DFT results

1. GaS (R3̄m), nanosheet, 2L: PBE+D3(BJ) IP 5.90 eV [lab value: GaS (P63/mmc): ionisation energy 6.5 eV (ultraviolet photoemission in ultrahigh vacuum)]
2. ZnHgMgS₃ (P3m1), (112̄0) surface, 7.9 Å slab: DFT (PBE) IP 5.95 eV
3. ZnPbS₂ (Cm), (010) surface, 3.7 Å slab: DFT (PBE) IP 5.40 eV
4. CrAuO₂ (R3̄m), (112̄0) surface, 6.1 Å slab: vdW-DF-C09 IP 4.43 eV